{"compound": "β-GaSe", "space_group": "P63/mmc", "system": "+2% biaxial strain in the (10-10) plane", "method": "PET-OMat-S+D3(BJ) (machine-learned potential)", "lowest optical phonon at the zone centre (negative if imaginary) [cm⁻¹]": 13.57}
{"compound": "TiPtHg", "space_group": "P4/nmm", "method": "r²SCAN", "remark": "without LO-TO splitting", "highest zone-center phonon [cm-1]": 257}
{"compound": "Ni3Se5O", "space_group": "R3", "method": "optB88-vdW", "calculated band gap [eV]": 0.0}
{"compound": "Mg2AgInTe4", "space_group": "I-42m", "method": "r²SCAN", "hole mass (harmonic mean over directions) [m_e]": 0.336}
{"compound": "NaGaSTe", "space_group": "P-3m1", "method": "HSE06+D3(BJ)", "volume [Å³/atom]": 25}
{"compound": "alpha-Ga2O3", "space_group": "R-3c", "method": "GGA-PBEsol", "lowest optical phonon at the zone centre (negative if imaginary) [cm⁻¹]": 152.2, "mean electronic relative permittivity": 4.439, "long-wavelength refractive index (mean over directions)": 2.107, "birefringence (extraordinary less ordinary index)": -0.032, "experiment": "electronic permittivity 3.69 (α, corundum); Ga2O3 (R-3c): refractive index 2.01 (film, 269 nm, at 633 nm, spectroscopic ellipsometry)"}
{"compound": "BiSbSe3", "space_group": "P2/m", "method": "r2SCAN+D3(BJ)-ATM+SOC", "formation energy [eV/atom]": -0.3}
{"compound": "LiBeP", "space_group": "R-3m", "method": "PBEsol+D3(BJ)", "lowest optical phonon at the zone centre (negative if imaginary) [cm⁻¹]": 122.5}
{"compound": "Sc3AsS2", "space_group": "P-3m1", "method": "r²SCAN", "resistivity at 300 K [μΩ cm]": 29}
{"compound": "LuFCl2", "space_group": "C2/c", "method": "GGA-PBEsol", "density [g/cm³]": 5.763, "mean distance to the nearest neighbour [Å]": 2.418, "lattice constant a [Å]": 8.635, "lattice constant b [Å]": 5.672, "lattice constant c [Å]": 6.609, "β of the conventional cell [°]": 109.4}
{"compound": "CdI2-type SiS2", "system": "-0.5% axial strain in the [11-20] direction", "method": "r2SCAN+D3(BJ)", "volume [Å³/atom]": 18, "experiment": "unstrained SiS2 (I-42d): volume 21.34 Å³/atom (diffraction)"}
{"compound": "ZrRhCo4", "space_group": "F-43m", "method": "r2SCAN+rVV10", "magnetic moment [μB/atom]": 1.2}
{"compound": "Cu2CdVS2Se2", "space_group": "Fmm2", "system": "cell parameters taken from Cu2CdSnS2Se2", "method": "LDA", "density of states within about 0.2 eV of the Fermi level [states/eV per atom]": 0.419, "spin polarisation near the Fermi level [%]": 98.53, "largest spin moment on one atom [μB]": 1.092}
{"compound": "Sr2Au", "space_group": "Cmce", "method": "GGA-PBEsol", "calculated band gap [eV]": 0.0}
{"compound": "Ta4ZnAlN2", "space_group": "P-6m2", "method": "HSE", "volume [Å³/atom]": 14}
{"compound": "LaMnSbO6", "space_group": "P312", "system": "-2% biaxial strain in the (10-10) plane", "method": "MACE-MPA-0 (machine-learned potential)", "volume [Å³/atom]": 13}
{"compound": "Mn3Co4Ge", "space_group": "I4/mmm", "method": "HSE", "density of states within about 0.2 eV of the Fermi level [states/eV per atom]": 0.363, "spin polarisation near the Fermi level [%]": -26.01, "largest spin moment on one atom [μB]": 3.858}
{"compound": "As2Se3", "space_group": "P-3m1", "system": "biaxial ε∥ = +2.4%, (0001) plane", "method": "GAM", "calculated smallest direct gap [eV]": 0.577, "experiment": "unstrained As2Se3 (phase not stated): smallest direct gap 2.2 eV (single crystal, optical absorption and photoconduction)"}
{"compound": "KRb3Sr4Bi4", "space_group": "I4mm", "system": "biaxial ε∥ = +3.6%, (001) plane", "method": "r²SCAN", "lowest optical phonon at the zone centre (negative if imaginary) [cm⁻¹]": 15.99}
{"compound": "OsO4", "space_group": "I-42m", "system": "at 6 GPa", "method": "HSE06+D3", "remark": "without LO-TO splitting", "highest zone-center phonon [cm-1]": 1078}
{"compound": "Rh3Al5", "space_group": "P4mm", "method": "GGA-PBEsol", "elastic constant C33 [GPa]": 183.0, "elastic constant C44 [GPa]": 55.38, "Poisson's ratio (Hill average)": 0.281, "longitudinal speed of sound in a polycrystal [km/s]": 5.858, "transverse speed of sound in a polycrystal [km/s]": 3.233, "elastic Debye temperature [K]": 438.6}
{"compound": "VSn3", "space_group": "I4/mmm", "method": "r²SCAN", "magnetic moment [μB/atom]": 0.8}
{"compound": "Zr3TiN", "space_group": "Pm-3m", "method": "GGA-PBEsol", "Drude plasma energy (mean over directions) [eV]": 4.252, "resistivity times mean free path, ρλ (mean over directions) [10⁻¹⁶ Ω m²]": 9.693, "Poisson's ratio (Hill average)": 0.266, "longitudinal speed of sound in a polycrystal [km/s]": 6.419, "transverse speed of sound in a polycrystal [km/s]": 3.626, "elastic Debye temperature [K]": 461.4}
{"compound": "CuSeO3", "space_group": "P-1", "system": "cell parameters taken from AgSeO3", "method": "rVV10", "remark": "without LO-TO splitting", "highest zone-center phonon [cm-1]": 695}
{"compound": "TiPtSi", "space_group": "F-43m", "method": "r²SCAN", "lattice constant a [Å]": 5.870, "density [g/cm³]": 8.899, "mean distance to the nearest neighbour [Å]": 2.542, "shortest distance from Si to its first shell of neighbours [Å]": 2.542, "longest distance from Si to its first shell of neighbours [Å]": 2.542}
{"compound": "LaRu2Zn2C", "space_group": "P4/mmm", "method": "HSE", "volume [Å³/atom]": 16}
{"compound": "Li2MgCl4", "space_group": "Cmmm", "method": "PBEsol+D3(BJ)", "remark": "doubtful", "hole mass (harmonic mean over directions) [m_e]": 1.478}
{"compound": "Sc4YAl3N8", "space_group": "R3m", "method": "GGA-PBEsol", "elastic constant C33 [GPa]": 475.6, "elastic constant C44 [GPa]": 142.1, "Poisson's ratio (Hill average)": 0.225, "longitudinal speed of sound in a polycrystal [km/s]": 9.492, "transverse speed of sound in a polycrystal [km/s]": 5.657, "elastic Debye temperature [K]": 852.1}
{"compound": "TaRuCo", "space_group": "P63/mmc", "system": "at 3 GPa", "method": "r²SCAN", "lattice constant a [Å]": 4.209, "lattice constant c [Å]": 5.264, "density [g/cm³]": 14.02, "mean distance to the nearest neighbour [Å]": 2.497, "shortest distance from Ru to its first shell of neighbours [Å]": 2.632, "longest distance from Ru to its first shell of neighbours [Å]": 2.763}
{"compound": "CuPO2", "space_group": "I-42d", "method": "LDA", "density of states within about 0.2 eV of the Fermi level [states/eV per atom]": 0.353}
{"compound": "orthorhombic BeSiN2", "space_group": "Pna2_1", "system": "biaxial ε∥ = -0.8%, (001) plane", "method": "r²SCAN", "lowest optical phonon at the zone centre (negative if imaginary) [cm⁻¹]": 303.4, "mean electronic relative permittivity": 4.266, "long-wavelength refractive index (mean over directions)": 2.065}
{"compound": "MoRh3Al2", "space_group": "P4/mmm", "method": "PBEsol+SOC", "calculated band gap [eV]": 0.0}